{"compound": "GeSi₂N₄", "space_group": "R3m", "system": "V_{N} (q = 0) (site 3 of 4), 28-atom cell", "method": "PBE", "calculated largest gap near E_F [eV]": 1.224, "calculated HOMO-LUMO energy gap ΔE_HL [eV]": 0.000}
{"compound": "SbVC₂", "space_group": "R3m", "method": "LDA", "remark": "doubtful: the gap is so narrow that the bands may be crossed or inverted", "calculated direct band gap [eV]": 0.740}
{"compound": "zircon-type ZrSiO₄", "system": "(110) facet, 7.1 Å film", "method": "PBE0@PBE", "calculated direct band gap [eV]": 6.885}
{"compound": "cubic Laves phase CaRh₂", "system": "Ni_{Rh}, 1 in 16", "method": "PBE", "substitutional energy [eV]": 0.11}
{"compound": "PdNiSi₂", "space_group": "Pmn2₁", "system": "(010) facet, 10.7 Å film", "method": "PBEsol", "E_surf [J m⁻²]": 1.93}
{"compound": "YSc4N5", "space_group": "C2/m", "system": "(100) surface, 14.1 Å film", "method": "PBE", "electron affinity χ [eV]": 3.49}
{"compound": "HfZr₂CN₂", "space_group": "P3m1", "system": "S_{N} (next to 3 Hf and 3 Zr), 25% S", "method": "LDA", "DOS near E_F (about ±0.4 eV) [states/eV per atom]": 0.351}
{"compound": "body-centered cubic lithium", "method": "r2SCAN", "V/N [Å^3/atom]": 21.1, "observed": "volume 21.61 Å³/atom (293 K, diffraction)"}
{"compound": "CuZr₂", "space_group": "I4/mmm", "system": "(001) facet, 16.6 Å film", "method": "PBEsol", "DOS near E_F (about ±0.2 eV) [states/eV per atom]": 1.292}
{"compound": "Fe2PtPd", "space_group": "Pmmm", "system": "(110) surface, 8.7 Å film", "method": "LDA", "remark": "doubtful", "DOS spin polarization near E_F [%]": -55.42}
{"compound": "ZrRuP", "space_group": "Pnma", "method": "PBEsol", "unit-cell parameter a [angstrom]": 6.400, "cell length b [angstrom]": 3.852, "unit-cell edge length c [angstrom]": 7.280, "density [g cm⁻³]": 8.263, "⟨d_NN⟩ [angstrom]": 2.501, "shortest interatomic distance [angstrom]": 2.386, "observed": "a = 6.417, b = 3.862, c = 7.322 Å (on the paper's own axes)"}
{"compound": "Ca₂TiSnO₆", "space_group": "R3", "method": "r2SCAN", "density [g cm⁻³]": 4.431, "⟨d_NN⟩ [angstrom]": 2.044, "unit-cell parameter a [angstrom]": 5.420, "unit-cell edge length c [angstrom]": 15.14, "average distance from Ti to its 6 nearest neighbors [angstrom]": 1.999, "average distance from Sn to its 6 nearest neighbors [angstrom]": 2.086}
{"compound": "niobium diantimonide", "space_group": "C2/m", "system": "(010) facet, 5.4 Å film", "method": "WC", "workfunction [eV]": 4.30}
{"compound": "MgSn₂Br₆", "space_group": "P-31m", "method": "LDA", "softest optical mode frequency at q = 0 (negative if unstable) [cm-1]": 24.27}
{"compound": "SiGe", "space_group": "P3m1", "system": "B_{Si} (site 3 of 6), 1 in 18", "method": "LDA", "calculated largest gap near E_F [eV]": 0.390, "calculated HOMO-LUMO energy gap ΔE_HL [eV]": 0.000, "observed": "Si0.5Ge0.5 (alloy, amorphous): optical gap 1.45 eV (film, hydrogenated a-Si,Ge:H, about 50 at.% Ge, glow discharge, Tauc plot)"}
{"compound": "TaVC", "space_group": "P3m1", "system": "(11-20) facet, 6.0 Å film", "method": "PBEsol", "DOS near E_F (about ±0.2 eV) [states/eV per atom]": 0.993}
{"compound": "open-framework Si (Si24)", "space_group": "Cmcm", "system": "(001) surface, 6.4 Å film, hydrogen-capped", "method": "r2SCAN", "ionization potential [eV]": 4.69}
{"compound": "In₅P₄Sb", "space_group": "R3m", "system": "(11-20) facet, 4.2 Å film", "method": "vdW-DF-cx", "ionization potential [eV]": 5.20}
{"compound": "lithium oxide", "space_group": "Fm-3m", "system": "(111) facet, 21.4 Å film", "method": "PBE", "ionization potential [eV]": 3.95}
{"compound": "InSb", "system": "(110) film, about 9 Å thick", "method": "PBEsol+D3(BJ)", "ionization potential [eV]": 4.55}
{"compound": "t-zirconia", "system": "Nb_{Zr}, 1 in 8", "method": "PBEsol", "total spin magnetic moment of the cell [Bohr magnetons]": 1, "highest spin moment of any atom [Bohr magnetons]": 0.435}
{"compound": "Ni₂PdSb₄", "space_group": "C2/m", "system": "(001) facet, 5.3 Å film", "method": "PBE", "workfunction [eV]": 4.35}
{"compound": "lacunar spinel V₄GaS₈", "space_group": "F-43m", "system": "(001) facet, 9.7 Å film", "method": "SevenNet-l3i5 (machine-learned potential)", "E_surf [J m⁻²]": 0.28}
{"compound": "AlGaMgO₄", "space_group": "R3m", "method": "PET-OMAD-S (machine-learned potential)", "V/N [Å^3/atom]": 10.4}
{"compound": "GeCu2O4", "space_group": "Fddd", "system": "Li substituting for Cu, 1 in 8", "method": "PBE+D3(BJ)+U", "calculated HOMO-LUMO energy gap ΔE_HL [eV]": 0.000}
{"compound": "NaAlSTe", "space_group": "Pmm2", "system": "Bi_{Te}, 1 in 8", "method": "PBE", "total spin magnetic moment of the cell [Bohr magnetons]": 0.926, "highest spin moment of any atom [Bohr magnetons]": 0.644}
{"compound": "C49 zirconium disilicide", "system": "V_{Si} (q = 0) (next to 4 Si and 4 Zr), 30-atom cell, Si-rich", "method": "PBE", "remark": "doubtful: it includes the strain energy of another functional's geometry", "E_f [eV]": 1.67}
{"compound": "Mg₂SnSiN₄", "space_group": "I-4", "system": "(100) facet, 11.8 Å film", "method": "HSE06@PBE", "calculated direct band gap [eV]": 0.685}
{"compound": "LaMnSi₂", "space_group": "Cmcm", "system": "(001) facet, 8.1 Å film", "method": "RPBE", "DOS near E_F (about ±0.2 eV) [states/eV per atom]": 0.638, "DOS spin polarization near E_F [%]": -10.05, "highest spin moment of any atom [Bohr magnetons]": 3.119}
{"compound": "Ge₅S₂Te₃", "space_group": "Cm", "system": "(010) facet, 8.0 Å film", "method": "HSE06@PBE", "ionization potential [eV]": 4.98}
{"compound": "cobalt aluminide", "space_group": "R-3m", "system": "(11-20) facet, 9.4 Å film", "method": "PBEsol", "net magnetic moment μ [Bohr magnetons per atom]": 0.36}
{"compound": "chalcopyrite cadmium silicon arsenide", "space_group": "I-42d", "method": "WC", "V/N [Å^3/atom]": 23.9}